Computed values

compound & symmetry & case & experiment & method & remark & result \\
\hline
Ru$_3$Sr$_2$O$_8$(31$\bar{1}$) & C2/m & - & - & DFT-r2SCAN & - & specific surface energy 0.93 J/m2 \\
Fe$_2$B$_7$ & Pbam & - & - & DFT-r2SCAN & - & shear modulus of elasticity 215 GPa; E 508 GPa \\
InFe$_3$Ge$_2$ & P6/mmm & - & - & DFT-r2SCAN & - & enthalpy of formation 0.01 eV/atom \\
AlInCu$_2$Se$_2$S$_2$ & P1 & - & - & DFT-HSE06 & - & calculated E$_g$^dir 1.77 eV \\
Ba3Pd4Tl7 & C2/m & - & - & DFT-r2SCAN & - & volume 26.8 A^3/atom \\
BeZn$_4$S$_5$ & I$\bar{4}$m2 & - & - & r2SCAN+rVV10 & - & volume 18.3 A^3/atom \\
Bi12ZnO20 & I23 & - & - & DFT-r2SCAN & - & density 9.35 g/cm3; E$_{hull}$ (compound itself excluded from the hull) 58 meV atom⁻¹; cohesive energy 3.81 eV/atom; Fermi-level density of states 0.52 per eV per atom \\
Al$_2$NbTi$_3$ & P$\bar{3}$m1 & - & - & r2SCAN+rVV10 & - & width of the photon-energy interval showing hyperbolic behaviour 0.00 eV; CIE 1976 a,b chroma 2; lightness L* 79; a* (CIE 1976 L*a*b*) 0.00; b* component in CIE L*a*b* color space 2; smallest principal plasma frequency ħω_p 2.70 eV \\
Ruddlesden–Popper Ti$_2$Sr$_3$O$_7$(001) & - & - & - & r2SCAN+rVV10 & - & ionization energy 4.10 eV \\
NbTa$_3$Li$_4$O$_{12}$ & R3 & - & - & Boltzmann equation in r2SCAN & - & relative coherence contribution to the lattice thermal conductivity at 300 K (BTE, r2SCAN) 13.12 %; r2SCAN anisotropy ratio (max/min) of the lattice thermal conductivity κ$_L$ at 300 K 1.21; smallest principal value of the lattice thermal conductivity tensor at 300 K calculated with the r²SCAN functional 4.28 W/(m K); mode-averaged phonon linewidth normalized by frequency at 300 K with the r2SCAN meta-GGA 2.7 %; Tr(κ$_L$)/3 at 300 K from DFT (r2SCAN) and the Boltzmann transport equation 4.59 W/(m K) \\
stannum indium sulfide & R3m & - & - & AMSET without the carriers' screening of phonons (r2SCAN's bands fitted to HSE06's, with spin-orbit coupling) & - & polar optical phonon (POP) fraction of intrinsic hole scattering at 600 K 84 %; p-type power factor anisotropy at 600 K (AMSET, best-axis peak over worst-axis value at the same doping) 1.4; doping-optimised p-type AMSET power factor along the most favourable axis at 600 K 8.4 μW/(cm K²); AMSET-predicted p-type electrical conductivity at a carrier density of 10¹⁹ cm⁻³ and T = 600 K 2 S/cm; hole mobility at p = 10¹⁹ cm⁻³ and 600 K (AMSET) 1 cm²/(V s) \\
tetragonal CoSe & P4/nmm & - & CoSe (P63/mmc): formation enthalpy = -14.6 kcal/mol (298 K) & r2SCAN+rVV10 & - & enthalpy of formation -0.19 eV/atom \\
β-NaFeO2-type magnesium silicon nitride & - & temperature: 900, bands: hse06, carriers: holes, doping: 19 & - & perturbation theory (r2SCAN) & - & high-frequency dielectric constant ε$_∞$ used in the AMSET calculation 4.1 \\
AgScSe2 & P212121 & - & - & DFT-HSE06 & - & enthalpy of formation -1.27 eV/atom \\
TaSc$_2$C$_2$ & P3m1 & - & - & DFT-r2SCAN & - & volume 14.6 A^3/atom \\
SnIn$_2$AgBa & I4mm & - & - & DFT-r2SCAN & - & bulk modulus B 46 GPa \\
dititanium carbide & Fd$\bar{3}$m & - & - & DFT-r2SCAN & - & r2SCAN resistivity of a square wire of width 8 nm at 300 K, including any spin-orbit correction 47.9 micro-ohm cm; electron Drude lifetime τ$_D$ at T = 300 K from r2SCAN, with spin–orbit correction if any 24.0 fs; phonon-limited resistivity at 77 K from the Ziman formula (r2SCAN, including any spin-orbit correction) 1.90 micro-ohm cm; plasma frequency ω$_p$ (r²SCAN, with any spin-orbit correction) 2.73 eV; (1/ρ)(dρ/dT) of the phonon-limited resistivity at 300 K in r2SCAN with any SOC correction 0.445 % per K; r2SCAN electrical resistivity anisotropy ratio (max/min, including any SOC correction) 1.00 \\
In$_6$HgTe$_4$(100) & P$\bar{1}$ & - & - & r2SCAN+rVV10 & perhaps lowered by a distortion & specific surface energy 0.34 J/m2 \\
InTl$_2$(010) & Cmmm & - & - & DFT-r2SCAN & - & specific surface energy 0.35 J/m2 \\
ZrNbRh6 & P63/mmc & (10-10) surface & - & DFT-r2SCAN & - & specific surface energy 2.50 J/m2 \\
Ca2Au7Al3 & P2/m & - & - & DFT-r2SCAN & - & density 10.91 g/cm3; E$_{hull}$ (compound itself excluded from the hull) 63 meV atom⁻¹; cohesive energy 3.81 eV/atom; Fermi-level density of states 0.36 per eV per atom \\
Sr2ScRuO6 & C2/m & - & Sr2ScRuO6 (P21/c): ordered moment = 1.97 μB (for Ru, 3 K, neutron powder diffraction) & DFT-r2SCAN & - & largest local moment 1.54 Bohr magnetons; magnetization 0.00 T; min(E$_{non}$-FM) − E$_{FM}$ -63 meV per magnetic atom \\
BiPd$_2$Po & P$\bar{6}$m2 & - & - & DFT-r2SCAN & - & enthalpy of formation -0.30 eV/atom \\
strontium iodide & Pbca & - & - & HSE06+D3 & - & highest Γ-point phonon frequency without LO–TO splitting (HSE06) 151 cm-1; Raman scattering efficiency of the strongest peak above 50 cm⁻¹ (HSE06) 21.1 10⁻⁹ per cm and steradian; integrated intensity of the strongest Raman mode normalized to the total spectral area, calculated with HSE06 21 %; total Raman scattering efficiency above 50 cm⁻¹ (HSE06, LO modes excluded) 98.2 10⁻⁹ per cm and steradian; HSE06 Raman shift of the most intense line 50 cm-1 \\